First-principles data

[r2SCAN+rVV10] Sr2HfS4 in Pbam: calculated band gap = 1.80 eV
[r2SCAN meta-GGA] AsCo2Ga in P2_1: shear modulus μ = 79 GPa, Young's modulus of elasticity = 196 GPa
[r2SCAN meta-GGA] Hg3MgPt4 in I4/mmm: bulk modulus = 159 GPa
[PBEsol+DMFT at 600 K with a fixed double counting, paramagnetic] Nb2Si in I4/mcm: band gap of the paramagnetic state from DMFT = 0.0 eV, mass enhancement m*/m from DFT+DMFT = 1.09, electronic specific heat coefficient γ per formula unit from dynamical mean-field theory = 4.8 mJ/(mol K²), largest equal-time local moment along one axis in DMFT = 1.73 Bohr magnetons, maximum single-axis long-lived local moment of the paramagnetic phase from DMFT = 0.09 Bohr magnetons
[HSE06, with r2SCAN's spin-orbit correction] Al2As2GaLiSe2 in Pmc2_1: calculated bandgap of the PV cell absorber = 2.04 eV
[r2SCAN meta-GGA] Ni2Si in P-62m: mean atomic volume = 10.7 Å3/atom [experiment: Ni2Si (P63/mmc): volume = 10.51 Å³/atom (diffraction)]
[r2SCAN+U] FeLa2O6V in P2_1/c: mean atomic volume = 12.2 Å3/atom
[r2SCAN+DMFT at 600 K with a fixed double counting, paramagnetic] Mn2Fe2AlB4 in Immm, double counting: fixed, bands: r2scan, kelvin: 600: band gap of the paramagnetic state from DMFT = 0.0 eV, maximum single-axis long-lived local moment of the paramagnetic phase from DMFT = 0.90 Bohr magnetons, largest equal-time local moment along one axis in DMFT = 1.88 Bohr magnetons
[AFQMC on cohesion (against r2SCAN)] Ca2N3Sb in C2/m: AFQMC correction to the cohesive energy = -0.07 eV per atom
[r2SCAN meta-GGA] Mn8InGa in I4/mmm: calculated band gap = 0.00 eV
[r2SCAN meta-GGA] Co2Mg3 in P4_132, (210) surface plane: surface formation energy = 1.09 J m-2
[r2SCAN meta-GGA] As4Be3Mn2N4Ni8Si3Th4 in I4/mmm: mean atomic volume = 14.7 Å3/atom
[r2SCAN+U] InO4W in Cmmm: shear modulus μ = 92 GPa, Young's modulus of elasticity = 241 GPa
[r2SCAN with spin-orbit coupling] BiCdInTe in Cmmm: E_inv (r2SCAN, negative for inverted bands) = -0.12 eV
[r2SCAN meta-GGA] Ta2O2N in P1: theoretical density = 11.79 g/cc, ΔE vs. competing phases = 55 meV atom⁻¹, cohesive energy per atom = 7.51 eV per atom, total density of states (TDOS) at EF = 0.07 per eV per atom
[r2SCAN+rVV10] K2AuBi in Cmcm: mean atomic volume = 34.2 Å3/atom
[r2SCAN+U] Li3MnO4 in Pnma: bulk modulus = 68 GPa
[vdW-DF3-opt2] B4BiN4 in R-3m: ΔE vs. competing phases = 70 meV atom⁻¹, total density of states (TDOS) at EF = 0.05 per eV per atom
[a learned potential, on a structure that the potential relaxed and DFT didn't] Fe3GaNa4O8 in Cc: volume after relaxation with a machine-learning interatomic potential instead of DFT = 12.45 Å3/atom, energy of formation ΔEf from a machine-learned interatomic potential at the geometry optimized with that potential rather than DFT = -1.849 eV per atom, energy relative to competing phases from a machine-learning potential, on a geometry optimized with the potential but not with DFT = 80 meV atom⁻¹
[r2SCAN meta-GGA] Cs2TlGeTe4 in C2: calculated band gap = 0.45 eV
[r2SCAN meta-GGA] Na2MgMn2P2F2 in Cmce, (100) surface (remark: may be polar): surface formation energy = 0.93 J m-2
[HSE06 hybrid DFT] AlAs4GaMn2O16 in C2 (remark: the magnetic order is undecided): magnetic moment per atom = 0.33 μ_B/atom
[r2SCAN meta-GGA] BIr4 in Cmcm: magnetic moment per atom = 0.00 μ_B/atom
[r2SCAN meta-GGA] O8Ru3W in Immm: shear modulus μ = 94.5 GPa, Young's modulus of elasticity = 253 GPa
[r2SCAN meta-GGA] InO5SbSr in P2_12_12_1, ISPIN = 1: mean atomic volume = 13.1 Å3/atom
[r2SCAN+U] Ca4O5Ti in I-4: magnetic moment per atom = 0.00 μ_B/atom
[r2SCAN meta-GGA] Lu2RuO6 in I4/mmm: E_form = -2.30 eV per atom
[r2SCAN+rVV10] MnS2 (manganese disulfide) in I-42d, (001) surface plane: surface formation energy = 0.15 J m-2
[DFT-LDA] Pd3Tl in P6_3/mmc: theoretical density = 13.86 g/cc, ΔE vs. competing phases = 30 meV atom⁻¹, total density of states (TDOS) at EF = 0.71 per eV per atom
[r2SCAN+U] VMo2O6 in P42/mnm: calculated band gap = 0.00 eV
[r2SCAN+U] FeInMo2Ni2O8 in Pmma: mean atomic volume = 11.6 Å3/atom
[r2SCAN meta-GGA] H12Li3Pt4 in Im-3m: magnetic moment per atom = 0.00 μ_B/atom